When Hf2VS6 (R-3, #148) (at 2 GPa) is calculated with r2SCAN+rVV10, the electron spin polarization in an energy window around EF is 91.02 % and the largest atomic spin magnetic moment is 1.209 μ_B.
When orthorhombic-I hafnia (+4.5% shear strain between [001] and [010]) is calculated with HSE06, the calculated band gap is 6.0 eV. Measurements on unstrained HfO2 (phase not stated) find a band gap of 6.0 eV.
When Ga3Al5N7P (P3m1, #156) is calculated with PBEsol, the atomic volume is 12 Å³/atom.
When MnRh2WO8 (Cmmm, #65) (-3.6% biaxial strain in the (100) plane, other dimensions held) is calculated with r2SCAN, the electronic DOS in a window of about ±0.4 eV centered on the Fermi energy is 0.298 states/eV per atom, the electron spin polarization in an energy window around EF is 14.39 %, the largest atomic spin magnetic moment is 2.813 μ_B, the E_strained − E_unstrained is 59.30 meV per atom and the average in-plane normal stress (+ tensile, − compressive) is -27.34 GPa.
We ran PBEsol on A15 Mo3Al (Pm-3n) (+2.25% biaxial strain in the (111) plane) and found that its E_strained − E_unstrained is 17.90 meV per atom and its average in-plane normal stress (+ tensile, − compressive) is 8.451 GPa.
When MoCo5Si4 (P4/mmm, #123) is calculated with MS-B86bl, the electronic DOS in a window of about ±0.2 eV centered on the Fermi energy is 0.324 states/eV per atom, the electron spin polarization in an energy window around EF is 44.09 % and the largest atomic spin magnetic moment is 0.863 μ_B.
When Ir5NiGe4 (Pm, #6) (on the lattice of Co5NiGe4) is calculated with PBEsol, the average nearest-neighbour interatomic distance is 2.298 Å and the average Ir-site bond length (11 nearest neighbors) is 2.600 Å.
We ran PBEsol on Sr4Zn (I4/mmm) (+1.2% biaxial strain in the (100) plane) and found that its atomic volume is 43 Å³/atom.
When ReNiSn (P-43m) (at 15 GPa) is calculated with MS0, the calculated band gap is 0.0 eV.
We ran PBEsol on Na2AgAuSe2 (P-6m2, #187) and found that its lowest ω_opt(Γ) (< 0 if imaginary) is 32.47 1/cm.
When ordered Mg0.5Zn0.5Pt3 (Fm-3m, #225) is calculated with r2SCAN, the atomic volume is 15 Å³/atom.
We ran TASK on PdSeBr (C2/m, #12) (on the lattice of PdSBr) (remark: doubtful) and found that its harmonic mean of the directional hole effective masses is 1.333 mₑ.
We ran r2SCAN on PbMn2F6 (P-31m, #162) (on the lattice of PbCo2F6) and found that its largest atomic spin magnetic moment is 4.589 μ_B.
We ran PBEsol on V2IrNi2Si4 (P3m1, #156) (-2% uniaxial strain along [0001]) and found that its net magnetization is 0.2 μB/atom.
When wurtzite BeTe (P63mc) is calculated with PET-MAD-S 1.6 (machine-learned potential), the B0 is 54 GPa. Experimentally, BeTe (zinc blende (B3), F-43m) has a bulk modulus of 66.8 GPa (powder, 300 K).
When ordered Ge0.25Sn0.75Te0.25Se0.75 (Immm, #71) is calculated with SG4 (remark: doubtful: it includes the strain energy of another functional's geometry), the total-energy difference E − E(ordered Amm2) is -1.633 meV per atom.
We ran r2SCAN on Fe3Se3S (R-3m, #166) and found that its atomic volume is 19 Å³/atom.
When ordered Rb0.5Li0.5HBrCl (C2, #5) (+2.4% uniaxial strain along [010], other dimensions held) is calculated with LDA, the harmonic mean of the directional hole effective masses is 1.661 mₑ.
When Ta2Mn (I4/mmm, #139) is calculated with RPA@r2SCAN, the enthalpy of formation is -0.2 eV atom⁻¹.
When NbAu3 (Pmmn) is calculated with r2SCAN, the B0 is 182 GPa.
We ran r2SCAN on ordered BePbS0.5Se1.5 (P3m1, #156) and found that its harmonic mean of the directional hole effective masses is 0.556 mₑ.
When Al4N2AsSb (Pmm2, #25) (-2% biaxial strain in the (100) plane) is calculated with LDA, the electronic DOS in a window of about ±0.2 eV centered on the Fermi energy is 0.261 states/eV per atom.
When CaCu4P2 (P4_2/mnm, #136) is calculated with PET-MAD-S 1.6 (machine-learned potential), the atomic volume is 14 Å³/atom.
We ran PET-MAD-S 1.6 (machine-learned potential) on Ca2InAgTe4 (P2/m, #10) and found that its lowest ω_opt(Γ) (< 0 if imaginary) is 32.22 1/cm.
We ran LDA on VFeCoGa (F-43m, #216) (+1.6% uniaxial strain along [001]) (remark: doubtful: the smearing may have much effect on the result) and found that its electronic DOS in a window of about ±0.2 eV centered on the Fermi energy is 1.233 states/eV per atom, its electron spin polarization in an energy window around EF is 22.64 % and its largest atomic spin magnetic moment is 0.260 μ_B.
We ran rev-vdW-DF2 on LuPd5Al4 (P4/mmm) (remark: doubtful) and found that its electronic DOS in a window of about ±0.2 eV centered on the Fermi energy is 0.379 states/eV per atom.
We ran HSE06 on TiRhCu2Ni2 (Imm2) and found that its enthalpy of formation is -0.2 eV atom⁻¹.
We ran PBEsol on Ga3Al2N2Sb3 (I-4m2, #119) and found that its calculated density is 5.464 g/cm^3, its average nearest-neighbour interatomic distance is 2.245 Å, its unit-cell parameter a is 3.700 Å, its lattice constant c is 29.14 Å and its average N-site bond length (4 nearest neighbors) is 2.029 Å.
We ran rev-vdW-DF2 on Sc2Rh4ZnGe (R-3m, #166) (remark: doubtful: it includes the strain energy of another functional's geometry) and found that its enthalpy of formation is -0.8 eV atom⁻¹.
We ran HSE06 on HgZn4S2Se3 (R3m) (-1.6% biaxial strain in the (10-10) plane) and found that its unit-cell parameter a is 4.046 Å, its lattice constant c is 48.57 Å, its calculated density is 5.607 g/cm^3, its average nearest-neighbour interatomic distance is 2.401 Å, its shortest bond length from Zn to its first coordination sphere is 2.322 Å and its maximum first-shell bond length around zinc is 2.463 Å.
We ran r2SCAN0 on MgAgGaSe3 (Cm) and found that its calculated band gap is 2.2 eV.
When VMoCr2C2 (Pm) is calculated with PBEsol, the Debye characteristic temperature from elastic data is 704.8 K.